Q: What does GFN1-xTB (tight binding) give for monoclinic ordered Ge₀.₅Si₂.₅N₄ (No. 6) (-3% isotropic strain within the (001) plane)?
A: The conduction-band effective mass is 0.78 m_e.

Task: estimate the PBEsol result for Hf3Ag (Pm-3m).
Answer: calculated Eg 0.0 eV

Task: estimate the PBE result for β-Y2Si2O7 (C2/m) (+1.6% uniaxial strain along [001]).
Answer: V/N 13 Å^3/atom
In experiments on unstrained Y2Si2O7 (C2/m), the volume is 12.92 Å³/atom (280 K, diffraction).

Q: What does PW91 give for Sn2ZrTiO6 (R3m) (remark: doubtful: it includes the strain energy of another functional's geometry)?
A: The ΔE relative to Amm2 is -8.89 meV per atom.

Task: estimate the PET-OMat-S (machine-learned potential) result for rhombohedral InAl₆Sb₇ (No. 160).
Answer: bulk modulus B 46 GPa

Task: estimate the PBE result for monoclinic PdNiGe₂ (No. 14) (+3% biaxial strain in (001), no Poisson relaxation).
Answer: average DOS within approximately ±0.4 eV of the Fermi level 0.377 states/eV per atom, E(ε) − E(0) 21.52 meV per atom and average in-plane stress (tensile positive) 7.186 GPa

Task: estimate the PBEsol result for orthorhombic TiSiO₄ (No. 65) (remark: doubtful).
Answer: static k value 103
Measurements on Ti0.5Si0.5O2 (alloy) find a static permittivity of 23 (sol-gel film calcined at 600 C, 0.5 kHz to 13 MHz, approximate).

Task: estimate the rev-vdW-DF2 result for BaFe2P2 (I4/mmm) (at 10 GPa).
Answer: calculated Eg 0.0 eV

Task: estimate the MACE-MPA-0 (machine-learned potential) result for rhombohedral ordered Zn₀.₅Cd₀.₅Ga₀.₅Al₁.₅O₄ (No. 160) (-0.75% isotropic strain within the (0001) plane).
Answer: frequency of the lowest Γ-point optical mode (negative values denote imaginary frequencies) 146.6 cm-1

Task: estimate the r2SCAN+rVV10 result for CsCl-type NiAl (uniaxial [110] strain of +2%).
Answer: average DOS within approximately ±0.2 eV of the Fermi level 0.419 states/eV per atom and mean Fermi speed 7.027 10⁵ m/s

Q: What does PBEsol give for orthorhombic LiCo₂O₄ (No. 74) (remark: not the ground state; doubtful)?
A: The largest on-site spin moment is 2.162 Bohr magnetons.

Q: What does r2SCAN give for Pt8GeSi7 (Pm) (remark: doubtful: it includes the strain energy of another functional's geometry)?
A: The formation enthalpy is -0.7 eV/atom.

Task: estimate the MEAM (force field) result for Ni (Fm-3m) (-0.5% biaxial strain in the (111) plane).
Answer: E(ε) − E(0) 0.720 meV per atom and average in-plane stress (tensile positive) -2.132 GPa

Q: What does SevenNet-0 (machine-learned potential) give for cubic ordered Ba₀.₅Ca₀.₅TiO₃ (No. 225) (-1.5% isotropic strain within the (111) plane)?
A: The V/N is 12 Å^3/atom.

Task: estimate the MACE-MPA-0 (machine-learned potential) result for monoclinic ordered Sn₀.₅Si₀.₅O₂ (No. 5) (-1% isotropic strain within the (001) plane).
Answer: V/N 18 Å^3/atom

Task: estimate the PBEsol result for hexagonal PtAu (No. 187).
Answer: bulk modulus B 231 GPa

Task: estimate the optB88-vdW result for hexagonal ordered Ge₀.₅Si₀.₅C (No. 187) (4 GPa).
Answer: V/N 14 Å^3/atom

Task: estimate the r2SCAN result for Mg6Se5Te (P3m1).
Answer: harmonic average of the effective mass of holes over crystal directions 0.549 m_e, shear modulus (VRH average) 16.46 GPa, Young's modulus (Voigt–Reuss–Hill average) 44.19 GPa, elastic tensor component C11 70.86 GPa and elastic tensor component C12 38.28 GPa

Task: estimate the HSE06@PBE result for SrHfTa2O8 (Cm).
Answer: calculated Eg 5.1 eV

Q: What does r2SCAN give for Rb2ThF6 (P-62m)?
A: The static k value is 8.

Task: estimate the optB88-vdW result for tetragonal BeFeNi₂ (No. 123) (+2.25% biaxial strain in (001), no Poisson relaxation).
Answer: average DOS within approximately ±0.2 eV of the Fermi level 0.553 states/eV per atom, electron spin polarization in an energy window around EF -24.79 % and largest on-site spin moment 2.740 Bohr magnetons

Q: What does PBE give for orthorhombic ordered W₀.₅Mo₀.₅ (No. 40) (+2.4% isotropic strain within the (010) plane)?
A: The average DOS within approximately ±0.2 eV of the Fermi level is 0.515 states/eV per atom, the E(ε) − E(0) is 24.30 meV per atom and the average in-plane stress (tensile positive) is 9.780 GPa.

Task: estimate the PBEsol result for B11 TiAg (1.5 GPa).
Answer: V/N 16 Å^3/atom
In the lab, TiAg (P4/mmm) at ambient pressure shows a volume of 17.17 Å³/atom (diffraction).

Q: What does SevenNet-0 (machine-learned potential) give for tetragonal HfSn₃O₈ (No. 115)?
A: The V/N is 12 Å^3/atom.

Q: What does PW91 give for vacancy-ordered double perovskite Cs₂SnCl₆ (No. 225)?
A: The calculated Eg is 2.7 eV.
Measurements on it find a band gap of 3.9 eV (vacancy-ordered double perovskite).

Q: What does HSE06@PBE give for trigonal ordered Hg₀.₂₅Zn₀.₇₅S (No. 156) (-1.5% isotropic strain within the (0001) plane)?
A: The calculated Eg is 1.7 eV.

Task: estimate the PBE result for trigonal PbSi₂CGe₂ (No. 156) (remark: doubtful: it includes the strain energy of another functional's geometry).
Answer: formation enthalpy 0.3 eV/atom

Q: What does PBEsol give for B2 HfRu (-3% biaxial strain in (110), no Poisson relaxation) (remark: without LO-TO splitting)?
A: The highest-frequency Γ mode without LO–TO splitting is 204 cm-1.

Q: What does optB88-vdW give for LuAgF4 (R-3m)?
A: The calculated Eg is 2.2 eV.

Task: estimate the PW91 result for rhombohedral Ta₂Nb₂WB₅ (No. 166) (in the Ta₂Nb₂WC₅ lattice).
Answer: average DOS within approximately ±0.2 eV of the Fermi level 0.232 states/eV per atom

Task: estimate the PBE result for rhombohedral Tm₂Ru₃Fe₁₂Co₂ (No. 166).
Answer: cell parameter a 8.445 Å and unit-cell edge length c 12.51 Å

Task: estimate the PBE result for FePtPdNi (Pmmm) (at 4 GPa).
Answer: V/N 13 Å^3/atom